Simulation summary

Task: estimate the GGA-PBEsol result for Mg3Cu2In intermetallic in P4/mmm.
Answer: density of states within about 0.2 eV of the Fermi energy 0.307 states/eV per atom, Drude plasma energy ħω_p averaged over directions 7.944 eV, in-plane Drude plasma frequency 8.193 eV, free-carrier plasma energy in the c direction 7.422 eV, ρ × λ (directional average) 9.309 10⁻¹⁶ Ω m² and basal-plane ρλ 8.899 10⁻¹⁶ Ω m²

Q: What does r²SCAN give for InAl2NP2 in Imm2 (P = 2 GPa)?
A: The frequency of the lowest Γ-point optical mode (negative values denote imaginary frequencies) is 127.9 1/cm, the κ_l,avg (300 K) is 32.15 W/(m K) and the mean phonon thermal conductivity κ_ph at 300 K, excluding phonon-isotope scattering is 32.23 W/(m K).

Task: estimate the GGA-PBEsol result for CaLa2InS (calcium lanthanum indium sulfide) in P4/mmm.
Answer: density of states within about 0.4 eV of the Fermi energy 0.723 states/eV per atom and highest Γ-point phonon frequency of the simulation cell 402.0 1/cm

Q: What does HSE06 give for BaS2 in Immm?
A: The average volume per atom is 30.5 Å3/atom.
Experimentally, BaS2 (C2/c) has a volume of 29.04 Å³/atom (diffraction).

Q: What does GGA-PBEsol give for MgLaZn2In intermetallic in F222?
A: The average volume per atom is 21.8 Å3/atom.

Task: estimate the GGA-PBEsol result for kesterite Cu2CdGeS4.
Answer: formation energy per atom -0.44 eV per atom

Q: What does SCAN give for MgSn2S2Se in I4/mmm?
A: The hole conductivity effective mass (directional harmonic mean) is 0.199 m₀.

Q: What does r2SCAN+D3(BJ)-ATM give for Cd3ZnO4 (cadmium zinc oxide) in P-43m (under biaxial strain of +1% in the (110) plane, other dimensions fixed)?
A: The calculated bandgap is 0.19 eV.
Measurements on unstrained Cd3ZnO4 (alloy, Fm-3m) find an optical gap of 2.8 eV.

Q: What does GGA-PBEsol give for K2PbSeTe in P2_1/m?
A: The ε(0) is 10.1.

Q: What does rev-vdW-DF2 give for Ga5AlPBi5 in P3m1?
A: The calculated bandgap is 0.00 eV.

Task: estimate the PET-OMAD-S (machine-learned potential) result for SrZrO2Te in P4mm (remark: without LO-TO splitting).
Answer: top zone-centre optical mode 445 1/cm

Q: What does r²SCAN give for Mg2Nb2O7 in C2/m?
A: The electron effective mass m* is 1.98 m₀.

Task: estimate the GGA-PBEsol result for Cu3AgSi2Se6 in P1.
Answer: polycrystalline longitudinal sound velocity 4.397 km/s, polycrystalline shear wave velocity 2.182 km/s and elastic Debye temperature θ_D 263.8 K

Q: What does r²SCAN give for AuGeAs2 in C2/m (biaxial ε_∥ = -0.75%, (010) plane) (remark: without LO-TO splitting)?
A: The top zone-centre optical mode is 250 1/cm.

Task: estimate the TPSS result for NiAs-type ScTe (biaxial ε_∥ = +1%, (11-20) plane).
Answer: density of states within about 0.2 eV of the Fermi energy 0.826 states/eV per atom and mean Fermi velocity ⟨v_F⟩ 2.936 10⁵ m/s

Q: What does LDA give for AlIn3O4F4 in P3m1?
A: The average volume per atom is 13.9 Å3/atom.

Task: estimate the MS-B86bl result for YTiMoIr2 intermetallic in I-4m2.
Answer: density of states within about 0.2 eV of the Fermi energy 0.652 states/eV per atom

Task: estimate the PET-OMat-S (machine-learned potential) result for SrNiCuSi (strontium nickel copper silicide) in R3m.
Answer: average volume per atom 19.2 Å3/atom

Q: What does HSE06 give for In4NP2Sb in P3m1?
A: The average volume per atom is 25.0 Å3/atom.

Q: What does GGA-PBEsol give for TaMnIrAl intermetallic in F-43m (+0.75% [111] uniaxial strain) (remark: without LO-TO splitting)?
A: The top zone-centre optical mode is 319 1/cm.

Q: What does MS1 give for BeCd2O3 in Imm2 (-1.6% biaxial strain in the (001) plane)?
A: The E_strained − E_unstrained is 2.474 meV per atom and the average in-plane stress (tensile positive) is -1.893 GPa.

Q: What does SG4 give for Sr2LiO2Br in R-3m?
A: The electron effective mass m* is 0.43 m₀.

Q: What does HSE06 give for rock-salt ZrN in Fm-3m (-1.5% uniaxial strain along [111])?
A: The calculated bandgap is 0.00 eV.
When unstrained ZrN (Fm-3m) is measured, the band gap is 0 eV (a metal, no gap).

Task: estimate the LDA result for Mg2TiPb intermetallic in C2/m.
Answer: density of states within about 0.4 eV of the Fermi energy 0.710 states/eV per atom

Task: estimate the HSE06 result for 1T-PdSe2 in P-3m1 (-2% [0001] uniaxial strain).
Answer: frequency of the lowest Γ-point optical mode (negative values denote imaginary frequencies) 142.8 1/cm

Q: What does SOGGA give for AlIn3Se4 (aluminum indium selenide) in Pm-3m?
A: The density of states within about 0.4 eV of the Fermi energy is 0.461 states/eV per atom and the highest Γ-point phonon frequency of the simulation cell is 159.0 1/cm.

Task: estimate the r²SCAN result for IrSi (iridium silicide) in P2_1/c.
Answer: crystallographic density D_x 13.26 g/cm³, mean NN distance 2.395 Å, lattice parameter a 4.604 Å, unit-cell parameter b 4.537 Å, lattice parameter c 5.762 Å and conventional unit-cell parameter β 113.5 deg
Experiment gives IrSi (Pnma) a density of 13.1 g/cm³.

Task: estimate the evGW@r2SCAN result for Sc2InAlN4 (scandium indium aluminum nitride) in Pm.
Answer: calculated bandgap 3.09 eV

Q: What does r²SCAN give for purple plague (AuAl2) in Fm-3m (-1.2% biaxial strain in the (001) plane)?
A: The frequency of the lowest Γ-point optical mode (negative values denote imaginary frequencies) is 232.9 1/cm.

Q: What does GGA-PBEsol give for BeHg4SSe4 in R3m?
A: The formation energy per atom is -0.25 eV per atom.

Q: What does r²SCAN give for Zr3Ti3C4 (zirconium titanium carbide) in C2?
A: The crystallographic density D_x is 5.608 g/cm³, the mean NN distance is 2.184 Å, the lattice parameter a is 9.504 Å, the unit-cell parameter b is 5.581 Å, the lattice parameter c is 6.102 Å and the conventional unit-cell parameter β is 121.6 deg.

Task: estimate the LDA result for InAsO2 in R-3m (on the lattice of InScO2) (remark: without LO-TO splitting).
Answer: top zone-centre optical mode 564 1/cm